[GGA-PBEsol] InGa2NAs2 in P3m1, No. 156: density of states within about 0.2 eV of the Fermi level = 0.114 states/eV per atom
[HSE06@PBE] defect chalcopyrite CdGa2Te4, biaxially strained by -1% in the (100) plane: calculated band gap = 1.70 eV
[rigid-ion Morse (force field)] tausonite (SrTiO3), uniaxial strain ε = -1.2% along [111]: volume = 12.0 Å³/atom; vs experiment: unstrained SrTiO3 (Pm-3m): volume 11.91 Å³/atom (diffraction)
[GGA-PBE] zirconium tungsten oxide ZrWO5 in Pmm2, No. 25, under an applied pressure of 20 GPa: lattice constant a = 3.723 Å, lattice constant b = 7.183 Å, lattice constant c = 6.247 Å, density = 7.059 g/cm³, mean distance to the nearest neighbour = 1.880 Å, shortest distance from Zr to its first shell of neighbours = 1.940 Å
[LDA] NaYBi6 intermetallic in P4/mmm, No. 123, uniaxial strain ε = +1.5% along [001]: density of states within about 0.2 eV of the Fermi level = 0.473 states/eV per atom, energy relative to the unstrained cell = 0.410 meV/atom, uniaxial stress, positive in tension = 0.426 GPa
[GW (G0W0@PBE)] ordered Ga0.25Al0.75N in P3m1, No. 156, uniaxial strain ε = -0.8% along [0001]: calculated smallest direct gap = 4.920 eV; vs experiment: Ga0.25Al0.75N (alloy, wurtzite, P63mc): band gap 5.25 eV (film, 300 K, deep-UV photoluminescence)
[PET-OMAD-S (machine-learned potential)] ordered AlP0.75As0.25 in R3m, No. 160: bulk modulus = 79 GPa
[GGA-PBE] LaCoAl2 intermetallic in Cmmm, No. 65, biaxially strained by +3% in the (001) plane: calculated band gap = 0.00 eV